r2SCAN+D3(BJ) gives a neutral I vacancy (site 1 of 2) in I (elemental iodine) (space group P2/c) (32-site supercell) a theoretical largest energy gap near the Fermi level of 0.913 eV and a theoretical E_LUMO − E_HOMO of 0.000 eV. In experiments on undoped I (phase not stated), the band gap is 1.3 eV (approximate).
HSE predicts that C3 Nb2 Ta1 Ti1 (space group R3m) has a theoretical band-gap energy of 0.00 eV.
GGA-PBEsol predicts that the Al3 Pt1 Ta1 Ti1 (010) surface (space group Amm2) (thickness t = 11.6 Å) has a specific surface energy of 2.06 J/m^2.
r²SCAN predicts that a Sn-for-Pb substitution (site 2 of 2) in Cd2 Cs3 Pb2 Rb1 (space group Pm) (1/8 substitution) has an energy of substitution of -0.05 eV.
rVV10 gives Se2 Ti3 (space group I4/mmm) (remark: without LO-TO splitting) a highest-frequency Γ mode without LO–TO splitting of 312 cm-1.
HSE predicts that MnGa2SbO8 (space group Cmmm) has a maximum atom-resolved spin moment of 2.877 Bohr magnetons.
rev-vdW-DF2 gives Sb substituting for S (site 1 of 2) in SnS (space group P4/m) (1 in 16) (remark: doubtful: it includes the strain energy of another functional's geometry) an energy of substitution of 1.69 eV.
GGA-PBEsol gives CoAu2AgIn (space group P3m1) a lowest optical phonon frequency at Γ (imaginary shown as negative) of 64.09 cm-1.
HSE predicts that a neutral O vacancy (5-fold site) in O3 Sr1 Tc1 (space group Imma) (30 atoms per supercell, pure elements as reference) (remark: doubtful: it includes the strain energy of another functional's geometry) has an E_form of 3.54 eV.
vdW-DF2 predicts that the (10-10) surface of Y3AsS2 (space group P-3m1) (3.4 Å film) (remark: doubtful: it includes the strain energy of another functional's geometry) has a specific surface energy of 1.08 J/m^2.
PBEsol+U gives O4 Pu1 Sr1 (space group R-3m) (remark: doubtful) a mean density of states in a window of roughly ±0.4 eV centred on EF of 0.249 states/eV per atom and a spin polarisation of the electronic states near the Fermi level of 94.09 %.
DFT-LDA gives In1 N1 Sc2 (space group Cmcm) a mean density of states in a window of roughly ±0.4 eV centred on EF of 0.546 states/eV per atom.
HISS gives a sheet of Mo3S2SeTe3 (space group Cm) (1 layer) a theoretical minimum direct band gap of 1.806 eV.
BEEF-vdW predicts that a Sc-for-Ti substitution in S1 Se7 Sn3 Ti1 (space group P3m1) (1/4 substitution) (remark: doubtful) has an energy of substitution of -0.97 eV.
GFN1-xTB (tight binding) gives Al2 As2 B1 In2 P3 (space group Cm) a volume of 20.8 Å³ per atom.
r²SCAN gives Pd substituting for Cu in delafossite CuGaO2 (space group R-3m) (7.69% Pd) a theoretical largest energy gap near the Fermi level of 0.500 eV and a theoretical E_LUMO − E_HOMO of 0.276 eV. Experimentally, undoped CuGaO2 (R-3m) has a band gap of 2.55 eV (powder, optical absorption).
GGA-PBEsol predicts that a Pb-for-Ag substitution in Ag1 Cu1 Sn1 (space group F-43m) (1/8 substitution) has a mean density of states in a window of roughly ±0.4 eV centred on EF of 0.356 states/eV per atom.
HISS predicts that S1 Se4 Sr5 (space group I4/mmm) has a theoretical minimum direct band gap of 3.539 eV and a directionally averaged hole effective mass (harmonic mean) of 0.480 m_0.
r²SCAN gives Co1 Fe2 Ni3 (space group P1) a net spin moment of 1.61 μB/atom.
r2SCAN+SOC gives Si substituting for As in Rb2KAs (space group P63/mmc) (1 in 8) an energy of substitution of 2.97 eV.
HSE gives a Zn-for-Ga substitution (site 1 of 2) in Al3 Ga2 P3 Sb2 (space group Cm) (1/6 substitution) (remark: doubtful: it includes the strain energy of another functional's geometry) an energy of substitution of 0.65 eV.
HSE predicts that Sn substituting for W in WGe2 (space group I4/mmm) (1 in 9) has an energy of substitution of 4.26 eV.
r²SCAN gives Al1 N2 Zr3 (space group P63/mmc) a mean density of states in a window of roughly ±0.4 eV centred on EF of 0.412 states/eV per atom.
optB88-vdW predicts that the Co1 Ge2 Hf3 (100) surface (space group Pnma) (thickness t = 15.8 Å) has a mean density of states in a window of roughly ±0.2 eV centred on EF of 0.712 states/eV per atom.
HSE gives a Mn-for-Ru substitution (site 2 of 2) in 6H-barium ruthenium trioxide (1/6 substitution) (remark: doubtful: it includes the strain energy of another functional's geometry) an energy of substitution of -4.70 eV.
r²SCAN predicts that a neutral Au-on-Mg antisite (next to 5 Au, 4 Mg and 4 Zr) in Mg3ZrAu2 (space group Pmc21) (24-atom cell) has a mean density of states in a window of roughly ±0.4 eV centred on EF of 0.459 states/eV per atom.
r²SCAN predicts that the Ag1 Cu6 (110) surface (space group Immm) (thickness t = 6.3 Å) has a specific surface energy of 1.39 J/m^2.
DFT-LDA predicts that the Mg2 S2 Se1 Zn1 (100) surface (space group Cmc21) (thickness t = 17.9 Å) has a VBM depth below vacuum of 6.12 eV.
r²SCAN gives neutral Ni at an interstitial site in EuGe2-type barium silicide (54-site supercell) a displacement d_max of the most displaced host atom of 0.601 angstrom.
HSEsol gives the (100) surface of PtNi3 (space group I4/mmm) (3.6 Å film) (remark: doubtful: the cells may be in different spin or electronic states, so their differences needn't come from the stated change) a mean density of states in a window of roughly ±0.2 eV centred on EF of 0.243 states/eV per atom, a spin polarisation of the electronic states near the Fermi level of -4.83 % and a maximum atom-resolved spin moment of 1.365 Bohr magnetons.
rMS-RPBEl predicts that Mg2ZnCdS3Se (space group P4/mmm) has a volume of 19.3 Å³ per atom.
HSE predicts that a neutral K vacancy in Cu1 H2 K1 (space group C2/m) (32 atoms per supercell, pure elements as reference) (remark: doubtful: it includes the strain energy of another functional's geometry) has an E_form of 2.17 eV.